Simulation summary

Formula & Symmetry & Case & Functional & Remark & Electron affinity [eV] & expt. \\
\hline
InSe & R3m & sheet, 2 layers & HSE06@PBE & - & 4.32 & InSe (layered, R3m): electron affinity 4.45 eV (few layers) \\
Bi$_{4}$Sb$_{4}$Se$_{7}$STe$_{4}$ & - & sheet & PBEsol & doubtful & 4.73 & - \\
(001)-oriented rocksalt SnSe surface & Fm$\bar{3}$m & 12.0 Å slab & LAK & - & 3.08 & SnSe (orthorhombic (GeS-type, Pnma)): electron affinity 4.03 eV ((100) face, photoemission plus optical absorption) \\
rhombohedral PbPTe$_{3}$ & R$\bar{3}$ & sheet, number of layers: 2 & rev-vdW-DF2 & - & 4.35 & - \\
(10$\bar{1}$0)-oriented trigonal Cs$_{2}$MgCdBr$_{6}$ surface & P$\bar{3}$m1 & 6.6 Å slab & PBEsol & - & 2.28 & - \\
ScCdInO4 & R3m & (11-20) surface, 3.4 Å film & PBE & - & 3.56 & - \\
BiSb3Se3Te3 & Cm & sheet, 1 layer & SCAN & - & 4.64 & - \\
Ga2SeS & - & sheet & HSE06 & doubtful & 3.69 & - \\